* triclinic SnPbCl$_{4}$ [No. 2]: TM mean electron mass 0.70 electron masses
* rhombohedral CsBrF$_{6}$ [No. 166], +1.5% equibiaxial strain in (11$\bar{2}$0): SG4 volume 20.7 Å³ per atom [experiment: unstrained CsBrF6 (R-3): volume = 17.48 Å³/atom (diffraction)]
* rhombohedral Hg$_{2}$Zn$_{3}$S$_{2}$Te$_{3}$ [No. 160]: PET-MAD-S 1.6 (machine-learned potential) lowest optical phonon at the zone centre (negative if imaginary) 19.65 cm⁻¹
* tetragonal Nb$_{4}$Mn [No. 87], (001) biaxial strain, ε$_{∥}$ = +3%, ε$_{⊥}$ = 0: HSE06 hybrid DFT (remark: without LO-TO splitting) top optical phonon 223 cm⁻¹
* MoSeTe [P-3m1], on the lattice of ZrSeTe: DFT-LDA calculated band gap 0.00 eV
* GeSiC [P3m1]: MACE-MPA-0 (machine-learned potential) lowest optical phonon at the zone centre (negative if imaginary) 89.21 cm⁻¹
* monoclinic Cu$_{2}$CdGeSe$_{3}$Te [No. 8], under uniaxial strain of +0.5% in the [010] direction: r2SCAN meta-GGA (remark: without LO-TO splitting) top optical phonon 253 cm⁻¹
* tetragonal Ba$_{4}$Ga$_{4}$AlSi$_{3}$ [No. 121]: vdW-DF2 (remark: doubtful: it includes the strain energy of another functional's geometry) energy of formation -0.25 eV per atom
* rhombohedral MgTaN$_{2}$ [No. 166]: r2SCAN+D3(BJ) volume 10.2 Å³ per atom
* tetragonal TlInSeCl$_{6}$ [No. 82]: GGA-PBEsol calculated smallest direct gap 2.243 eV
* hexagonal LuIr$_{3}$B$_{2}$ [No. 191]: r2SCAN+SOC energy of formation -0.71 eV per atom
* tetragonal In$_{3}$CuCl$_{4}$ [No. 121]: GGA-PBEsol hole mass (harmonic mean over directions) 1.931 m_e